Calculated properties

| compound | symmetry | method | result | expt. |
|---|---|---|---|---|
| titanium carbide (100)/monolayer tin monoxide contact | - | r2SCAN+rVV10 | unrelaxed interfacial cleavage energy 0.745 J m-2; vertical distance between the monolayer and the surface 2.64 Å; WF of the contact 4.52 eV; sheet-induced vacuum level shift -1.11 eV | - |
| Ge1 O4 Zr1 | I41/a | r2SCAN | K_0 228 GPa | bulk modulus 238 GPa (high-pressure angle-dispersive powder X-ray diffraction) |